First-principles data

Q: What does PBE0-1/3 give for Bi1 Cl5 Hg4 S2 in P2₁?
A: The calculated largest gap near E_F is 4.501 eV and the calculated energy of the lowest unoccupied state relative to the highest occupied state is 4.501 eV.
Experimentally, it has a band gap of 2.52 eV (powder, diffuse reflectance).

Q: What does DFT-r2SCAN give for cadmium on the lithium site (Cd_Li) in I1 Li1 O3 in P3 (1 in every 6 substituted)?
A: The calculated largest gap near E_F is 3.702 eV and the calculated energy of the lowest unoccupied state relative to the highest occupied state is 0.000 eV.
Measurements on undoped I1 Li1 O3 (P63) find a band gap of 4.43 eV (experimental indirect gap at room temperature).

Task: estimate the DFT-PBEsol result for sodium on the calcium site (Na_Ca) in Ca1 Mg3 O4 in Cmmm (1 in every 6 substituted).
Answer: calculated largest gap near E_F 4.141 eV and calculated energy of the lowest unoccupied state relative to the highest occupied state 0.000 eV

Task: estimate the DFT-HSE06 result for a neutral selenium monovacancy (V_Se) (site 1 of 2) in Cd5 S8 Se2 Zn5 in Cm (calculated in a cell of 40 atoms).
Answer: calculated largest gap near E_F 2.162 eV and calculated energy of the lowest unoccupied state relative to the highest occupied state 2.162 eV